TaRu2RhAl2 in P4mm | HSE | volume 14 Å³/atom
Ru₅Ge in P3̄m1, cell parameters taken from Fe₅Ge | HSE | lowest optical phonon at the zone centre (negative if imaginary) -135.8 cm⁻¹
V₂Ru₃Zn in P4/mmm, uniaxial strain ∥ [001]: -1.6% | r²SCAN | volume 13 Å³/atom
SrAl₂C₂ in P3̄m1 | WC | volume 14 Å³/atom
ordered Hf₀.₇₅Ti₀.₂₅P in P3m1, at a pressure of 5 GPa | GGA-PBEsol | lowest optical phonon at the zone centre (negative if imaginary) 95.09 cm⁻¹
CaY₂SnO₆ in R3, biaxial ε∥ = +4.5%, (101̄0) plane | r2SCAN+rVV10 | energy relative to the unstrained cell 35.66 meV/atom | mean in-plane stress, positive in tension 8.989 GPa
Y₃ScO₆ in R3̄, uniaxial strain ∥ [112̄0]: -2% | r²SCAN | energy relative to the unstrained cell 3.432 meV/atom | uniaxial stress, positive in tension -3.879 GPa
CaZnTa₂N₂O₄ in I4̄2m | r²SCAN | formation energy -2.1 eV/atom
Cu₂InGaSeS₃ in Cm | r²SCAN | volume 21 Å³/atom
Zn₂Ga₂O₅ in R3m | MACE-MPA-0+D3(BJ) (machine-learned potential) | volume 11 Å³/atom
BaSrSe2O8 in R-3 | HSE | elastic Debye temperature 264.6 K
MgNb2S6 in C2/m, on the lattice of MgV2S6 | GGA-PBEsol (remark: without LO-TO splitting) | highest zone-center phonon frequency 500 cm-1
HfNiP in P6̄m2 | rev-vdW-DF2 | volume 14 Å³/atom
AgAl₃As₂Te₂ in P4̄m2 | B3PW91 | calculated band gap 2.0 eV
SrSnSb₂O₈ in C2/m | DSH | calculated smallest direct gap 5.128 eV
LaEu3Po4 in Pm-3m | GGA-PBEsol | spin polarisation near the Fermi level 81.00 % | shear modulus (Hill average) 22.86 GPa | Young's modulus (Hill average) 57.76 GPa | highest zone-centre vibration of the computed cell 126.1 cm⁻¹ | largest spin moment on one atom 6.885 μB | energy of mixing from EuPo and LaPo in the Fm-3m structure 1.692 meV/atom
NbAu₂ in Immm | WC | volume 17 Å³/atom; vs measured: NbAu2 (P6/mmm): volume 16.89 Å³/atom (diffraction)
Au₂Al₂Se₃Te in C2, at a pressure of 6 GPa | DD-r2SCANH | calculated smallest direct gap 2.342 eV
GeSi7 in Cmm2 | GGA-PBEsol | formation energy 0.1 eV/atom
WSi₅C₆ in P3m1 | GGA-PBEsol | volume 11 Å³/atom
Hf₂TiS₄Se₂ in Cm | rVV10 (remark: without LO-TO splitting) | highest zone-center phonon frequency 311 cm-1
zirconium monoarsenide in P6₃/mmc, relaxed from the NiAs structure type | r²SCAN | formation energy -1.3 eV/atom
indium orthoniobate in Pnc2, biaxial ε∥ = -1.2%, (001) plane | r²SCAN (remark: without LO-TO splitting) | highest zone-center phonon frequency 846 cm-1; vs measured: unstrained InNbO4 (P2/c): highest zone-centre phonon 817 cm⁻¹ (powder, Raman spectroscopy)
Cd3Zn2SSe4 in R3m | HISS | mean electron effective mass 0.14 m_e
BaRhCoSb₂ in I4̄m2 | GGA-PBEsol | density of states within about 0.2 eV of the Fermi level 0.700 states/eV per atom | spin polarisation near the Fermi level -1.74 % | shear modulus (Hill average) 29.15 GPa | Young's modulus (Hill average) 76.29 GPa | elastic constant C11 128.6 GPa | elastic constant C12 44.00 GPa
MgIrZn₂ in I4/mmm | HSE | density of states within about 0.2 eV of the Fermi level 0.294 states/eV per atom | mean Fermi velocity 8.038 10⁵ m/s | shear modulus (Hill average) 51.96 GPa | Young's modulus (Hill average) 137.5 GPa | elastic constant C11 153.4 GPa | elastic constant C12 120.5 GPa
In₄Ga₃AlAs₈ in P4̄m2 | GGA-PBEsol | formation energy -0.3 eV/atom
Rb₅HBr₃F in Cm | r²SCAN | density 3.279 g/cm³ | mean distance to the nearest neighbour 3.071 Å | lattice constant a 15.39 Å | lattice constant b 4.525 Å | lattice constant c 11.35 Å | β of the conventional cell 118.4 °
Ca₂HgPb in Fm3̄m, cell parameters taken from Ca₂HgGe | r²SCAN (remark: without LO-TO splitting) | highest zone-center phonon frequency 199 cm-1
Zn₂Al₇ in P3̄1m | HISS | calculated band gap 0.0 eV
Mg3HgS2Te2 in P3m1 | optB88-vdW | hole mass (harmonic mean over directions) 0.231 m_e
Mn₂Pt₃ in I4/mmm | GGA-PBEsol (remark: not the ground state) | density of states within about 0.2 eV of the Fermi level 0.878 states/eV per atom | spin polarisation near the Fermi level 26.66 % | shear modulus (Hill average) 69.85 GPa | Young's modulus (Hill average) 186.2 GPa | elastic constant C11 296.6 GPa | elastic constant C12 67.30 GPa